Simulation summary

wurtzite AlN, -0.8% uniaxial deformation along [0001]
functional: PBEsol+D3
volume: 10.4 Å³/atom
measured: unstrained AlN (P63mc): volume 10.43 Å³/atom (diffraction)